DFT (r2SCAN) gives orthorhombic VCrGaN (Pmma) a magnetic moment per atom of 0.00 μ_B/atom.

DFT (r2SCAN) predicts that tetragonal ordered Mg0.5Hg0.5Te (I-42d) has an optical dielectric constant calculated with r2SCAN of 7.62.

PET-MAD, harmonic, on a structure that the potential relaxed and DFT didn't predicts that monoclinic Ba2Al2Se5 (C2/c) has a lowest zone-center optical phonon frequency (MLIP, imaginary shown as negative) of 24 cm⁻¹, a maximum phonon frequency at Γ from a machine-learned interatomic potential (no NAC) of 420 cm⁻¹, a lowest vibrational wavenumber among modes that double the unit cell (machine-learned force field, negative when imaginary) of 9 cm⁻¹, a largest imaginary phonon frequency from a machine-learning potential (given as negative, 0 if none) of 0 cm⁻¹, an upper limit of the phonon spectrum predicted by an ML potential of 429 cm⁻¹ and an average vibrational frequency calculated with a machine-learned force field of 159 cm⁻¹.

r²SCAN+rVV10 predicts that monoclinic PtGeF8 (Pc) (non-spin-polarized) has a volume per atom of 11.9 Å^3/atom.

DFT (r2SCAN) predicts that monoclinic Ba3Sn3Bi4 (C2/m) has a magnetic moment per atom of 0.00 μ_B/atom.

DFT (r2SCAN) predicts that cubic Ra2Ge(211) (Fm-3m) has a work function φ of 2.26 eV.

DFT (r2SCAN) predicts that tetragonal Au2GeMoO6 (P4/nmm) has a volume per atom of 15.4 Å^3/atom.

r²SCAN+rVV10 gives TlGaSe2 (I4/mcm) an E_form of -0.67 eV per atom.

r²SCAN+U gives CuCoScF7 (P-1) a volume per atom of 12.1 Å^3/atom.

DFT-PBEsol predicts that monoclinic Sr5La3Ga2V6O24 (Cm) has a site magnetic moment (max.) of 0.86 μ_B, a volume magnetization μ_0M of 0.18 T, a modulus of the electron spin polarization P(E_F) of 93 % and an energy of the lowest non-ferromagnetic order relative to the ferromagnetic state of 11 meV per magnetic atom.

Experiment gives Yb (Fm-3m) a volume of 41.28 Å³/atom (diffraction). DFT (r2SCAN) gives Yb (Fm-3m) a volume per atom of 35.1 Å^3/atom.

r²SCAN+rVV10 predicts that HfSbPS6 (P-1) has a density of 3.84 g/cm^3, a formation energy with respect to competing phases of 29 meV per atom and a crystal binding energy relative to isolated atoms of 4.28 eV per atom.

DFT (r2SCAN) gives MnFeGe2 (P6/mmm) a magnetic moment per atom of 0.02 μ_B/atom.

r²SCAN+U predicts that rhombohedral RbBaNiIrO6 (R-3m) has a B_0 of 99 GPa.

DFT (r2SCAN) gives tetragonal Ir2CoSb (I4/mmm) a magnetic moment per atom of 0.54 μ_B/atom.

DFT (r2SCAN) predicts that tetragonal PbCu2O4 (I4_1/a) has a magnetic moment per atom of 0.00 μ_B/atom.

r²SCAN+rVV10 gives ZnSnAs2 (R3m) a magnetic moment per atom of 0.00 μ_B/atom.

r²SCAN+rVV10 gives monoclinic GaSiAsO5 (P2_1) a volume per atom of 13.1 Å^3/atom.

hybrid DFT (HSE06) gives tetragonal GaNbO4 (gallium niobate) (I4_1/a) a theoretical minimum direct energy gap of 4.59 eV.

DFT (r2SCAN) predicts that orthorhombic AgInS2 (AIS) (Pnma) has a magnetic moment per atom of 0.00 μ_B/atom.

r²SCAN+rVV10 gives the (110) facet of tetragonal ZnSnSb2 (zinc tin antimonide) (I-42d) a γ_surf of 0.66 J/m2.

DFT (r2SCAN) predicts that monoclinic Ti8Si (Cm) (remark: the magnetic order is undecided) has a site magnetic moment (max.) of 0.74 μ_B, a volume magnetization μ_0M of 0.00 T, a modulus of the electron spin polarization P(E_F) of 4 % and an energy of the lowest non-ferromagnetic order relative to the ferromagnetic state of -1 meV per magnetic atom.

r²SCAN+rVV10 gives orthorhombic ordered Ge0.5Si0.5Se2 (Pmna) a density of 4.35 g/cm^3, a formation energy with respect to competing phases of 13 meV per atom and a crystal binding energy relative to isolated atoms of 3.67 eV per atom.

r²SCAN+rVV10 gives CaMg4Te5 (I-4) an E_form of -1.13 eV per atom.

r²SCAN+rVV10 predicts that monoclinic Sc2GeSe5 (P2_1/c) has a volume per atom of 25.2 Å^3/atom.

r²SCAN+U gives HfV2O5 (R-3m) a density of 6.54 g/cm^3 and a formation energy with respect to competing phases of 242 meV per atom.

DFT (r2SCAN) predicts that hexagonal Fe3Ni(21-30) (P6_3/mmc) has a γ_surf of 2.23 J/m2.

hybrid DFT (HSE06) gives triclinic C5H4O3N2S2 (P-1) a theoretical VBM–CBM gap of 3.04 eV.

DFT (r2SCAN) predicts that monoclinic Y2RhSi2 (C2/m) has an E_form of -1.03 eV per atom.

DFT (r2SCAN) predicts that the (311) surface of FeCo2Zn (Fm-3m) has a work function φ of 4.21 eV.

r²SCAN+rVV10 gives monoclinic RuTa2O7 (C2/c) a density of 8.37 g/cm^3, a formation energy with respect to competing phases of 41 meV per atom and a crystal binding energy relative to isolated atoms of 6.85 eV per atom.

r²SCAN+U gives orthorhombic CaAgCoF6 (Pca2_1) a density of 4.57 g/cm^3 and a formation energy with respect to competing phases of 13 meV per atom.